First-principles data

When SrSn₃S₄ (space group Pm, monoclinic) is calculated with r²SCAN, the electronic contribution to the dielectric constant from r2SCAN is 10.96.
When chalcopyrite silver indium disulfide (space group I4̄2d, tetragonal) is calculated with r²SCAN, the electronic contribution to the dielectric constant from r2SCAN is 6.60.
We ran r²SCAN on GeMo₄S₈ (space group F4̄3m, cubic) and found that its electronic contribution to the dielectric constant from r2SCAN is 11.34.
We ran r²SCAN on stannite copper zinc silicon selenide and found that its electronic contribution to the dielectric constant from r2SCAN is 8.41.
Experiment gives Ga0.5Al0.5N (alloy, P63mc) an electronic permittivity of 4.4 (film, in the basal plane, infrared ellipsometry). When ordered Ga₀.₅Al₀.₅N (space group Pna2₁, orthorhombic) is calculated with r²SCAN, the electronic contribution to the dielectric constant from r2SCAN is 4.75.
When ordered Sr₂Sn₂.₅Ge₀.₅O₈ (space group Cm, monoclinic) is calculated with r²SCAN, the electronic contribution to the dielectric constant from r2SCAN is 3.41.
When defect stannite zinc selenogallate is calculated with r²SCAN, the electronic contribution to the dielectric constant from r2SCAN is 6.83.
We ran r²SCAN on BaIn₂P₂ (space group P2₁/m, monoclinic) and found that its electronic contribution to the dielectric constant from r2SCAN is 10.84.